First-principles data

| compound | space group | case | functional | total EPC strength | measured |
|---|---|---|---|---|---|
| intermetallic RaThHg2Pb2 | P-6m2, No. 187 | - | linear response in PBEsol | 0.09 | - |
| ZrNb12N (zirconium niobium nitride) | I4/mmm, No. 139 | spin-orbit: if heavy | linear response in r²SCAN | 1.27 | - |
| V6GaAs (vanadium gallium arsenide) | F4132, No. 210 | - | linear response in r²SCAN | 1.22 | - |
| intermetallic TiNb4 | I4/m, No. 87 | - | linear response in r²SCAN | 1.65 | - |
| CaC | C2/c | - | linear response in r²SCAN | 0.14 | - |
| Zr8ON7 | Fm-3m, No. 225 | - | linear response in r²SCAN | 0.81 | - |
| intermetallic ScZrTc3Ru | P63mc, No. 186 | spin-orbit: if heavy | linear response in r²SCAN | 0.61 | - |
| C14 Laves phase ScTc2 | - | - | linear response in PBEsol | 1.41 | - |
| Sc4O5 | I4/m | spin-orbit: if heavy | linear response in r²SCAN | 0.47 | - |
| Nb4MoGaAl2 | I4/mcm | spin-orbit: if heavy | linear response in r²SCAN | 0.85 | - |
| Pd4Cu2AgH3 (palladium copper silver hydride) | I4mm, No. 107 | - | linear response in PBEsol | 0.27 | - |
| W2Tc5Ge2 | I4/mmm | - | linear response in r²SCAN | 0.83 | - |
| Sc3O2S2 | P-6m2, No. 187 | - | linear response in r²SCAN | 0.31 | - |
| Sc3ZrTc8 | P3m1 | - | linear response in r²SCAN | 2.14 | - |
| Zr5N4 (zirconium nitride) | Cmmm, No. 65 | - | linear response in r²SCAN | 0.99 | - |
| BaAlGe (barium aluminum germanide) | P63/mmc, No. 194 | - | linear response in PBEsol | 1.17 | - |
| scandium monosulfide | P63/mmc, No. 194 | - | linear response in r²SCAN | 0.30 | ScS (rocksalt, Fm-3m): electron–phonon coupling constant 0.61 (ceramic, by McMillan's formula, specific heat with McMillan formula) |
| barium digermanide | P-3m1, No. 164 | spin-orbit: if heavy | linear response in r²SCAN | 0.13 | - |
| Ca3BC17 | Amm2 | spin-orbit: if heavy | linear response in r²SCAN | 0.96 | - |
| Zr8N7 (zirconium nitride) | P4/mmm, No. 123 | - | linear response in r²SCAN | 0.65 | - |
| Pb3Sn | P63/mmc | - | linear response in PBEsol | 1.31 | - |
| Ti4CP3 | P-3m1, No. 164 | spin-orbit: if heavy | linear response in r²SCAN | 0.29 | - |
| ZrGe3 | Cmcm | - | linear response in r²SCAN | 0.42 | - |
| Ta2Tc5Ge2 (tantalum technetium germanide) | P3m1, No. 156 | - | linear response in r²SCAN | 0.25 | - |